At the r2SCAN meta-GGA level, rock salt CrN (remark: not the ground state) shows an average Fermi velocity of 2.594 10⁵ m/s, a spin polarization near the Fermi level of 74.58 % and a largest local spin magnetic moment μ<sub>spin</sub> of 2.861 μ_B. In experiments on it, the ordered moment is 2.4 μB (for Cr, in the orthorhombic phase below the Néel point, by neutron diffraction).
According to SCAN, CrPtTe<sub>4</sub> in P-3m1, no. 164 has an electronic density of states near the Fermi level (within about 0.2 eV) of 0.264 states/eV per atom, a spin polarization near the Fermi level of 6.28 % and a largest local spin magnetic moment μ<sub>spin</sub> of 3.241 μ_B.
At the LAK level, Ti4WC5 in R-3m (+1.6% biaxial strain in the (0001) plane) shows an electronic density of states near the Fermi level (within about 0.2 eV) of 0.217 states/eV per atom.
According to PET-OMAD-S (machine-learned potential), SiGe in P3m1 (remark: without LO-TO splitting) has an ω<sub>max</sub>(Γ) of 476 1/cm. In the lab, Si0.5Ge0.5 (diamond-type random alloy, Fd-3m) shows a highest zone-centre phonon of 490 cm⁻¹ (film, 300 K, Raman scattering).